Simulation summary

CdKNaTe2 (space group I-4m2); AM05; theoretical energy gap 1.03 eV
N4Ti2WZr (space group Pmm2); SevenNet-l3i5 (machine-learned potential); VRH shear modulus G 74.46 GPa; VRH Young's modulus 201.4 GPa; Poisson's ratio νH in the Hill approximation 0.352; polycrystalline P-wave velocity 6.193 km/s; transverse acoustic velocity vT in polycrystalline form 2.958 km/s; Debye temperature from elastic wave velocities 453.6 K
Cs2GeHgSe4 (space group I-42m), -3.6% uniaxial strain along [110], other dimensions held; DFT (PBEsol) (remark: without LO-TO splitting); ω_max(Γ) 265 cm^-1
HgMgTe2 (space group P-4m2), -1% biaxial strain in the (001) plane; PET-OMat-S+D3(BJ) (machine-learned potential); strain energy per atom 0.638 meV atom⁻¹; ⟨σ∥⟩ (tension positive) -0.301 GPa
AlPdTiZn (space group F-43m); DFT (PBEsol); volume per atom 14.6 Å³/atom
L12 Au3Cu; mBEEF; volume per atom 15.7 Å³/atom; vs measured: volume = 15.58 Å³/atom (diffraction)
BaCuGe2 (space group R-3m); MS2; average band velocity magnitude at EF 6.365 10⁵ m/s
AlAuHf (space group F-43m), +1% biaxial strain in the (001) plane; DFT (r2SCAN); strain energy per atom 2.584 meV atom⁻¹; ⟨σ∥⟩ (tension positive) 2.046 GPa
NbO4Sc (space group C2/m); DFT (r2SCAN); hole effective mass (harmonic mean over directions) 5.800 m0; VRH shear modulus G 54.27 GPa; VRH Young's modulus 146.8 GPa; Poisson's ratio νH in the Hill approximation 0.353; polycrystalline P-wave velocity 7.667 km/s
ZrTiHf2O8 (space group Immm); DFT (r2SCAN) (remark: without LO-TO splitting); ω_max(Γ) 808 cm^-1
AlAs3In5Sb3 (space group P3m1); hybrid DFT (HSE06); E_f -0.28 eV atom⁻¹
CNVW3 (space group Imm2), -1.5% biaxial strain in the (010) plane; HSE12s; volume per atom 11.2 Å³/atom
CuHf3Zn2 (space group P4/mmm); DFT (r2SCAN) (remark: without LO-TO splitting); ω_max(Γ) 174 cm^-1
BaF6Ge (space group Fm-3m), on the lattice of BaSnF6; DFT (PBEsol); wavenumber of the lowest-lying optical phonon at the Brillouin zone centre (negative if imaginary) 70.64 cm^-1; average ε∞ 1.817; long-wavelength refractive index n∞ averaged over polarisation directions 1.348; extraordinary minus ordinary refractive index 0.000
IrRhTi2 (space group Fm-3m); rMS-RPBEl; volume per atom 14.9 Å³/atom
rhombohedral LaFeO3 (space group R-3c), +2.4% biaxial strain in the (0001) plane, other dimensions held; PBEsol+SOC; magnetic moment 0.79 Bohr magnetons per atom; vs measured: unstrained LaFeO3 (orthorhombic perovskite, Pnma): saturation moment per atom = 0.0088 μB (single crystal, in a saturating field, weak ferromagnetic moment of canted antiferromagnet)
Na2NiZnO4 (space group P2/m), +2.4% uniaxial strain along [100], other dimensions held; HISS (remark: doubtful); theoretical energy gap 1.79 eV
H6NiSr (space group R-3m); DFT (r2SCAN); wavenumber of the lowest-lying optical phonon at the Brillouin zone centre (negative if imaginary) 108.0 cm^-1; average ε∞ 4.580; long-wavelength refractive index n∞ averaged over polarisation directions 2.140; extraordinary minus ordinary refractive index 0.069
CaGa4Zn2 (space group I4/mmm); PET-MAD-S 1.6 (machine-learned potential) (remark: without LO-TO splitting); ω_max(Γ) 313 cm^-1
TiCuAl (space group Imma); MACE-MPA-0 (machine-learned potential); VRH shear modulus G 70.40 GPa; VRH Young's modulus 176.9 GPa; Poisson's ratio νH in the Hill approximation 0.256; polycrystalline P-wave velocity 6.428 km/s; transverse acoustic velocity vT in polycrystalline form 3.680 km/s; Debye temperature from elastic wave velocities 496.5 K
GeS2 (space group P3_121), -0.75% biaxial strain in the (0001) plane; CHGNet 0.3.0 (machine-learned potential); volume per atom 23.1 Å³/atom; vs measured: unstrained GeS2 (I-42d): volume = 22.88 Å³/atom (diffraction)
F6NiRh (space group R-3), -2.4% biaxial strain in the (0001) plane; PBEsol+SOC; magnetic moment 0.33 Bohr magnetons per atom
AlNi6Zr (space group P4/mmm); EAM (force field); wavenumber of the lowest-lying optical phonon at the Brillouin zone centre (negative if imaginary) 113.4 cm^-1
SnCSi (space group Imm2), +2.4% biaxial strain in the (001) plane, other dimensions held; TM; electronic density of states near the Fermi level (within about 0.2 eV) 0.192 states/eV per atom
GaNi2Pt (space group I-4m2); PBEsol+SOC; magnetic moment 0.02 Bohr magnetons per atom
S10Sn3Zr2 (space group P-3m1); HSE06+D3(BJ); theoretical energy gap 1.56 eV
AgCr4NiSe8 (space group F-43m); DFT (PBEsol) (remark: doubtful); wavenumber of the lowest-lying optical phonon at the Brillouin zone centre (negative if imaginary) 70.51 cm^-1
Au3SiSr2 (space group Pmm2); PET-OMAD-S (machine-learned potential); wavenumber of the lowest-lying optical phonon at the Brillouin zone centre (negative if imaginary) 55.36 cm^-1
Ge2S3SbScSe2 (space group Cm); DFT (r2SCAN) (remark: doubtful: the cell and its end members may not have kept one structure); formation energy referenced to the Cm phases of ScGe2SbSe5 and ScGe2SbS5 4.105 meV atom⁻¹
Ag3Au3O4 (space group R-3m); SevenNet-l3i5 (machine-learned potential); Debye temperature from elastic wave velocities 122.5 K
CoPtSi4 (space group P4/mmm); DFT (r2SCAN) (remark: doubtful: the cell and its end members may not have kept one structure); formation energy referenced to the Fm-3m phases of CoSi2 and PtSi2 -19.53 meV atom⁻¹
CdPbAs2 (space group I-42d); DFT (r2SCAN); mass density 6.499 g/cm3; mean NN distance 2.675 Å; lattice parameter a 6.219 Å; cell parameter along the c axis 12.41 Å; average of the 4 shortest interatomic distances from the Pb site 2.723 Å